According to GW (G₀W₀@r²SCAN), Pb2HgSnS4 (space group #166) has a calculated direct band gap of 0.669 eV.
At the HSE06 level, Ge2PbCl7F (space group Cm) (remark: doubtful: it includes the strain energy of another functional's geometry) shows a formation enthalpy of -1.10 eV/atom.
At the MACE-MPA-0 (machine-learned potential) level, LiGeBiS3 (space group #156) (remark: without LO-TO splitting) shows an ω_max(Γ) of 294 cm⁻¹.
Experiment gives unstrained KMnF3 (Pnma) an ordered moment of 4.8 μB (for Mn, 10 K, neutron powder diffraction). At the HSE12 level, tetragonal perovskite KMnF3 (space group #140) (+3% [001] uniaxial strain) (remark: not the ground state) shows a max. atomic spin moment m_s of 4.667 Bohr magnetons.